Simulation summary

According to PET-OMat-S (machine-learned potential), Ag6 Bi1 Co3 Sn2 (space group P3m1, no. 156) (remark: without LO-TO splitting) has a highest phonon wavenumber at q = 0 (without LO–TO splitting) of 248 cm-1.
At the LDA+SOC level, a freestanding sheet of In2 S1 Se1 shows a hole effective mass mh* harmonically averaged over directions of 4.579 m_e.
According to HSE06, Al2 O7 Ti2 (space group C2/c, no. 15) has a calculated band gap Eg of 5.27 eV.
According to r2SCAN, NbPt2 (space group Fd-3m) has an average volume per atom of 16.5 Å³ per atom. Measurements on NbPt2 (Immm) find a volume of 15.60 Å³/atom (diffraction).
At the HSE06 level, Rh4Cu2In2BC (space group I4/mmm) (remark: doubtful: it includes the strain energy of another functional's geometry) shows a ΔEf of -0.30 eV atom⁻¹.
According to MACE-MPA-0 (machine-learned potential), Co4 Ga1 (space group I4/m, no. 87) has a K0 of 172 GPa.
At the HSE06+BSE level, Cl1 O1 Yb1 (space group R3̄m, no. 166) (-1% uniaxial strain along [11-20]) shows a ground-state direct-exciton binding energy of 0.932 eV, an optical gap (lowest bright exciton) of 5.851 eV and a n(589 nm) with excitonic effects of 1.982.
According to PBEsol+SOC, Ir2 Ti3 Zr3 (space group R32, no. 155) has an average DOS within approximately ±0.2 eV of the Fermi level of 1.234 states/eV per atom.
At the HSE06 level, Al1 K1 Te2 (space group P4₂/m, no. 84) (+1.5% biaxial strain in the (001) plane) shows a calculated direct band gap of 3.160 eV, a hole effective mass mh* harmonically averaged over directions of 0.982 m_e, an elastic strain energy of 0.639 meV per atom and an avg. in-plane stress (+ = tension) of 0.147 GPa.
According to HSE06, Pb2BeSSe2 (space group I4mm) has a calculated direct band gap of 0.944 eV.
At the PET-MAD-S 1.6 (machine-learned potential) level, Mg1 Se1 Te3 Zn3 (space group P3m1, no. 156) shows an average volume per atom of 28.3 Å³ per atom.
At the HSE06 level, Ag2NiSn (space group P4/nmm) (remark: doubtful: it relaxed to a cell whose proportions differ from the given one's by over 8%) shows a lowest ω_opt(Γ) (< 0 if imaginary) of 59.52 cm-1.
At the AM05 level, monoclinic Ba₂BiTaO₆ shows an average volume per atom of 15.6 Å³ per atom.
According to r2SCAN, Ru2CoPt4Cu (space group P4/mmm) (remark: doubtful) has a lowest ω_opt(Γ) (< 0 if imaginary) of 77.67 cm-1.
According to PBEsol, B3 C1 Co2 Gd2 (space group P1, no. 1) (at 6 GPa) has an a-axis length of 3.700 Å, a length of lattice vector b of 3.761 Å, a c of 7.263 Å, a calculated density of 7.939 g/cc, a mean NN distance of 1.911 Å and a shortest bond length from Gd to its first coordination sphere of 2.615 Å.
At the WC level, Ru3CoPtNi (space group P4mm) (on the lattice of Fe3CoPtNi) shows an average DOS within approximately ±0.2 eV of the Fermi level of 1.193 states/eV per atom, a DOS spin polarization near EF of -6.83 % and a largest on-site spin moment of 0.964 Bohr magnetons.
According to r2SCAN, Anh-B (Mg₁₄Si₅O₂₄) (+2% biaxial strain in the (001) plane) has an elastic strain energy of 8.197 meV per atom and an avg. in-plane stress (+ = tension) of 6.535 GPa.
According to PBEsol, Cl1 Pr1 Se1 (space group P4/nmm, no. 129) has a single-crystal elastic constant C44 of 30.10 GPa, a largest on-site spin moment of 1.938 Bohr magnetons, a νH of 0.289, a speed of sound (longitudinal, polycrystalline) of 4.374 km s⁻¹, a polycrystalline transverse sound velocity of 2.381 km s⁻¹ and a ΘD (elastic) of 277.2 K.
According to WC, Ga2 N3 Ti5 (space group R3̄m, no. 166) (at 4 GPa) has an average DOS within approximately ±0.2 eV of the Fermi level of 0.508 states/eV per atom.
At the r2SCAN+D3(BJ) level, Ag1 H4 N1 S4 W1 (space group I4̄, no. 82) shows an average volume per atom of 16.5 Å³ per atom.
According to r2SCAN, Au1 Co2 Pd1 Pt4 (space group P4mm, no. 99) has a magnetization M of 0.70 μB/atom.
According to r2SCAN+rVV10, SnPb5O8 (space group P-1) has a calculated direct band gap of 2.994 eV.
At the HSE06 level, La2Ru2PbSi (space group P4mm) shows an average DOS within approximately ±0.2 eV of the Fermi level of 0.700 states/eV per atom.
At the PBEsol level, Ni3In2Bi (space group P6/mmm) (+1.5% biaxial strain in the (0001) plane) shows an average volume per atom of 17.6 Å³ per atom.
According to GFN1-xTB (tight binding), Nb3 Se4 (space group P6₃/m, no. 176) has an average DOS within approximately ±0.4 eV of the Fermi level of 0.987 states/eV per atom, a shear modulus (VRH average) of 29.47 GPa, a Hill Young's modulus EH of 71.87 GPa, a single-crystal elastic constant C11 of 68.11 GPa, a single-crystal elastic constant C12 of 20.70 GPa and a single-crystal elastic constant C13 of 31.21 GPa.
According to PBEsol, Ag3 Sc1 (space group P4/nmm, no. 129) has an average DOS within approximately ±0.2 eV of the Fermi level of 0.810 states/eV per atom.
According to MACE-MPA-0 (machine-learned potential), Sr2TiBiS6 (space group R-3) has a lowest ω_opt(Γ) (< 0 if imaginary) of -89.75 cm-1.
At the PET-OMAD-S+D3(BJ) (machine-learned potential) level, C₁₈H₁₄N₂S₄ (space group P2₁/c, no. 14) shows an average volume per atom of 10.6 Å³ per atom. As measured, C18H14N2S4 (P21/c) has a volume of 11.28 Å³/atom (295 K, diffraction).
At the r2SCAN0 level, Pb1 S1 (space group P6₃mc, no. 186) (+2% biaxial strain in the (0001) plane) shows a calculated direct band gap of 1.522 eV. Measurements on unstrained Pb1 S1 (rocksalt, Fm-3m) find a smallest direct gap of 0.41 eV (300 K).
At the r2SCAN level, N2 Ni1 O1 Sr3 (space group P4/mmm, no. 123) (+1.5% biaxial strain in the (001) plane, other dimensions held) shows a mean NN distance of 2.214 Å, a shortest bond length from N to its first coordination sphere of 1.751 Å and a distance from N to its farthest first-shell neighbor of 1.751 Å.
At the MACE-MPA-0 (machine-learned potential) level, Al3 Co2 Cu4 Pt1 (space group P3m1, no. 156) shows a K0 of 120 GPa.
According to PET-OMat-S (machine-learned potential), Pd3 Pt1 (space group Cmmm, no. 65) has a K0 of 185 GPa.